{"compound": "FePSe3", "space_group": "R-3, no. 148", "observed": "FePSe3 (R3): volume = 22.43 Å³/atom (diffraction)", "method": "r²SCAN+rVV10", "cell volume per atom [Å^3/atom]": 22.3}
{"compound": "C15 NdPt2", "observed": "volume = 18.98 Å³/atom (diffraction)", "method": "GGA-PBE", "cell volume per atom [Å^3/atom]": 19.8}